Computed values

Within DFT-HSE06, orthorhombic Ba₂HgS₅ [Pnma, No. 62] (geometry optimized at the r²SCAN+rVV10 level) is found to have a computed Eg^dir of 2.67 eV. Within CAM-B3LYP, monoclinic hydrogen trititanate [C2/m, No. 12] (geometry optimized at the r²SCAN+rVV10 level) is found to have a computed Eg^dir of 8.02 eV. Measurements on Ti3O5(OH)2 (layered trititanate, C2/m) find a band gap of 3.65 eV (nanostructure, UV-vis diffuse reflectance). monoclinic AsISe [P2₁/c, No. 14] (geometry optimized at the r²SCAN+rVV10 level) was studied in B3LYP (remark: it relaxed far from the starting structure), where its computed Eg^dir equals 2.52 eV. Within DFT-HSE06, orthorhombic strontium zirconate [Pnma, No. 62] is found to have a computed Eg^dir of 5.35 eV. Within revPBE, fluorite-type SrCl2 [Fm-3m] is found to have a computed Eg^dir of 5.65 eV. Experimentally, it has a band gap of 7.5 eV. Within rev-vdW-DF2, cubic O₇Sn₂Ta₂ [Fd3̄m, No. 227] is found to have a computed Eg^dir of 1.65 eV. defect chalcopyrite mercury thiogallate [I4̄, No. 82] was studied in DFT-HSE06, where its computed Eg^dir equals 2.66 eV. Measurements on it find a smallest direct gap of 2.84 eV. Within revPBE, monoclinic Br₂LaS₂Sb [P2₁/c, No. 14] (remark: it relaxed far from the starting structure) is found to have a computed Eg^dir of 2.45 eV. Within HSE06+D3, hexagonal strontium hexaferrite [P6₃/mmc, No. 194] (remark: D3 may have made this false) is found to have a computed Eg^dir of 3.04 eV. When it is measured, the smallest direct gap is 1.7 eV. Within HSE06, corrected for spin-orbit coupling, KSb [P21/c] is found to have a computed Eg^dir of 1.15 eV. As measured, it has a band gap of 0.9 eV. Within DFT-HSE06, orthorhombic CsLu₇S₁₁ [Cmce, No. 64] (geometry optimized at the r²SCAN+rVV10 level) is found to have a computed Eg^dir of 2.87 eV. tetragonal copper aluminum ditelluride [I4̄2d, No. 122] was studied in HSEsol, where its computed Eg^dir equals 2.24 eV. In the lab, it shows a band gap of 2.06 eV (approximate). Cs2Ba3(P2O7)2 [P212121] was studied in revPBE+D3, where its computed Eg^dir equals 5.08 eV. Within r²SCAN0, B1 lead selenide (geometry optimized at the r²SCAN+rVV10 level) is found to have a computed Eg^dir of 1.49 eV. As measured, it has a smallest direct gap of 0.29 eV (rocksalt, 300 K, direct). Within G₀W₀@r²SCAN, K2CuNbS4 [Fddd] (on the r2SCAN+rVV10 structure) is found to have a computed Eg^dir of 3.47 eV. Within HSEsol, triclinic K₂Mn(SO₄)₂·2H₂O [P1̄, No. 2] is found to have a computed Eg^dir of 5.91 eV. Within LAK, foordite (tin niobate) is found to have a computed Eg^dir of 2.33 eV. Within an optimally tuned hybrid with spin-orbit coupling, orthorhombic AgRb₂S₄V [Fddd, No. 70] (geometry optimized at the r²SCAN+rVV10 level) is found to have a computed Eg^dir of 3.30 eV. tetragonal O₅S₂Sm₂Ti₂ [I4/mmm, No. 139] was studied in r²SCAN+D4 (remark: 4f levels left out), where its computed Eg^dir equals 1.15 eV. As measured, O5S2Sm2Ti2 (I4/mmm) has a band gap of 2.13 eV. Within G₀W₀@r²SCAN, orthorhombic cadmium stannate (with r2SCAN cell and atomic positions) is found to have a computed Eg^dir of 2.25 eV. CuNb3O8 [P21/c] (on the r2SCAN structure) was studied in DD-RSH-CAM with spin-orbit coupling, where its computed Eg^dir equals 2.60 eV. Experiment gives it a smallest direct gap of 1.45 eV (powder, optical absorption edge). marcasite-type osmium diantimonide (with r2SCAN cell and atomic positions) was studied in r²SCAN0, where its computed Eg^dir equals 2.22 eV. Within TASK, monoclinic GeIn₂Li₂Se₆ [Cc, No. 9] (geometry optimized at the r²SCAN+rVV10 level) is found to have a computed Eg^dir of 2.28 eV. Measurements on it find a band gap of 2.3 eV (powder). Within G₀W₀@HSE06, Hg3AsS4Cl [P63mc] (on the r2SCAN structure) is found to have a computed Eg^dir of 3.30 eV.